Crystal	Symmetry	System	Method	Result	measured
InAsS$_{4}$	#82	-	r2SCAN+rVV10	net moment 0.00 μB/atom	-
Li$_{7}$NbO$_{6}$ (lithium niobium oxide)	#146	-	Boltzmann equation in the hybrid HSE06	share of the lattice thermal conductivity that is tunnelling between modes at 300 K by the Boltzmann equation in HSE06 24.31 %; ratio of the best direction's lattice thermal conductivity to the worst's at 300 K by the Boltzmann equation in HSE06 1.38; lattice thermal conductivity in HSE06 at 300 K in the worst direction 3.10 W/(m K); mean width of the phonons, as a share of their frequency, at 300 K by the Boltzmann equation in HSE06 5.34 %; mean lattice thermal conductivity at 300 K by the Boltzmann equation in HSE06 3.44 W/(m K)	-
La$_{2}$ZnGeC$_{6}$	#187	spin-orbit: if heavy	r2SCAN	phonon-limited resistivity at 300 K along the best direction in r2SCAN, with any correction for spin-orbit coupling 18.79 μΩ cm; ratio of the highest to the lowest resistivity by direction in r2SCAN, with any correction for spin-orbit coupling 2.64; phonon-limited resistivity at 77 K by Ziman's formula in r2SCAN, with any correction for spin-orbit coupling 4.38 μΩ cm; rise of the phonon-limited resistivity with temperature at 300 K in r2SCAN, with any correction for spin-orbit coupling 0.379 % per K; Drude lifetime of the electrons at 300 K in r2SCAN, with any correction for spin-orbit coupling 17.1 fs; plasma energy in r2SCAN, with any correction for spin-orbit coupling 3.48 eV	-
Cu$_{2}$VTe$_{2}$ (copper vanadium telluride)	#166	-	HSE06+D3	energy of formation -0.46 eV/atom	-
HfTa$_{7}$Ge$_{8}$As$_{7}$Se	#99	-	r2SCAN	shear modulus 99 GPa; Young's modulus 244 GPa	-
alpha-quartz SiO$_{2}$	-	-	HSE06	energy of formation -2.92 eV/atom	formation enthalpy = -910.9 kJ/mol (298 K, Kubaschewski thermochemical tables)
Ca$_{3}$GeCl$_{3}$	#221	-	PBEsol	bulk modulus 37 GPa	-
Cu$_{6}$Al$_{6}$Si$_{11}$P$_{20}$Se$_{4}$	#1	-	HSE06	energy of formation -0.43 eV/atom	-
KCuZnP$_{4}$ (potassium copper zinc phosphide)	#22	-	HSE06	computed least direct gap 1.07 eV; density 3.58 g/cm³; energy above competing phases 49 meV/atom	-
NiGeO$_{3}$	#61	-	r2SCAN+U	bulk modulus 135 GPa	-
Ba$_{2}$SrC$_{4}$N$_{2}$	#14	-	r2SCAN	density 4.32 g/cm³; energy above competing phases -57 meV/atom; cohesive energy 5.67 eV/atom	-
CaVO$_{3}$ (calcium vanadium oxide)	#14	-	r2SCAN+U	lowest optical vibration at Γ 119 cm⁻¹	-
Rb$_{24}$Th$_{12}$Se$_{37}$ (rubidium thorium selenide)	#1	-	r2SCAN+rVV10	bulk modulus 31 GPa	-
ZrNb$_{6}$ intermetallic	#148	(3$\bar{1}$$\bar{2}$1) surface	r2SCAN	work function 4.42 eV	-
ZrW2N4	Pbcn	-	HSE06	computed least direct gap 1.58 eV	-
Na$_{2}$(H$_{2}$O$_{2}$)(PF$_{6}$)$_{2}$	#2	-	r2SCAN+rVV10	energy of formation -2.49 eV/atom	-